We ran HSE12s on ordered Sr0.5Ca0.5Te2 (P4/nbm, No. 125) and found that its computed E_g is 0.76 eV.
When Cd4SnSiO8 (P2/m, No. 10) (pressurized to 6 GPa) is calculated with LAK, the V/N is 11.8 A^3/atom.
When W3S2Se4 (P3m1) (+0.5% uniaxial strain along [11-20]) is calculated with r2SCAN+D3(BJ), the electron effective mass is 0.40 m_0.
When Mg2HgCdSe4 (P31m, No. 157) is calculated with PET-OMat-S+D3(BJ) (machine-learned potential), the E_f is -0.78 eV per atom.
When NbCr3Al2C2 (P3m1, No. 156) (biaxially strained by -3% in the (0001) plane) is calculated with r2SCAN, the strain perpendicular to the (0001) plane is 2.015 %.
We ran r2SCAN on α-CdP2 (pressurized to 1 GPa) and found that its electron effective mass is 0.50 m_0.
We ran GAM on Co8Li3ZnGe4 (I4/mmm, No. 139) and found that its V/N is 11.3 A^3/atom.
When orthorhombic SiS2 (Ibam) (-3% biaxial strain in the (010) plane) is calculated with HSE06+D3, the computed E_g is 3.93 eV.
We ran r2SCAN on Ruddlesden–Popper K2SrTa2O7 and found that its E_f is -3.01 eV per atom.
We ran HSE06 on HfSi5N8 (I-4, No. 82) (biaxially strained by +2% in the (001) plane) and found that its computed E_g is 4.74 eV.
We ran PET-MAD-S 1.6 (machine-learned potential) on TaNbSe (I4mm, No. 107) (remark: doubtful: it includes the strain energy of another functional's geometry) and found that its E_rel (reference: P4mm ordering, 54% unlike pairs) is -10.95 meV per atom.
When MnCd2 (P4/mmm, No. 123) is calculated with PET-OMat-S (machine-learned potential) (remark: not the ground state), the E_f is 0.26 eV per atom.
We ran optB88-vdW on HfRh4Ag2Si (P4/mmm, No. 123) (constrained to the HfRh4Zn2Si lattice) and found that its near-Fermi-level density of states (DOS, window half-width ≈ 0.2 eV) is 0.559 states/eV per atom.
We ran WC on Ba2SrCaTe4 (P2/m) and found that its computed smallest direct gap is 1.379 eV.
We ran PET-MAD-S 1.6 (machine-learned potential) on K4Au4SnGe (C2, No. 5) and found that its lowest optical-branch frequency at the BZ center (negative for an imaginary mode) is 43.50 cm^-1.
We ran r2SCAN on SrInSn4 (Immm) and found that its computed E_g is 0.00 eV.
We ran PBEsol on Pb7SSe4Te2 (R-3m) and found that its V/N is 29.3 A^3/atom.
When Ba5Ga5Sn (P-6m2) (+3.6% biaxial strain in the (0001) plane) is calculated with r2SCAN+D3(BJ), the computed E_g is 0.00 eV.
We ran rVV10 on CH6N4O4 (P21/c) and found that its V/N is 8.7 A^3/atom. Experiment gives CH6N4O4 (P21/c) a volume of 9.09 Å³/atom (296 K, diffraction).
We ran vdW-DF-C09 on K2CdTiO4 (I-4, No. 82) (remark: doubtful) and found that its directionally averaged hole effective mass (harmonic mean) is 5.990 m_0.
When BaCaMnO4 (I4mm, No. 107) (constrained to the BaSrMnO4 lattice) is calculated with MS-PBEl, the largest local spin magnetic moment μ_spin is 2.666 μ_B.
We ran PBEsol on TlAlF6 (R-3) and found that its static k value is 6.8.
When Bi2GeO5 (Cmc2_1, No. 36) ((001)-plane biaxial strain: +3%, cell clamped out of plane) is calculated with r2SCAN, the computed smallest direct gap is 3.042 eV. Experimentally, Bi2GeO5 (orthorhombic, Cmc21) has an optical gap of 3.35 eV (powder, nanostructure, from absorption edge near 370 nm, nanosheet microflowers, UV-vis diffuse reflectance).
We ran MACE-MPA-0 (machine-learned potential) on NbAg2 (Immm, No. 71) and found that its lowest optical-branch frequency at the BZ center (negative for an imaginary mode) is 87.22 cm^-1.